Benchmark for Ca2Sb2S5 (P21/c)

### Density
| source | value | notes |
|---|---|---|
| r2SCAN+rVV10 | 3.56 g/cm³ | calculated |
| lab | 3.52 g/cm³ | X-ray density, X-ray diffraction |

### Volume
| source | value | notes |
|---|---|---|
| r2SCAN+rVV10 | 25.11 Å³/atom | calculated |
| lab | 25.33 Å³/atom | diffraction |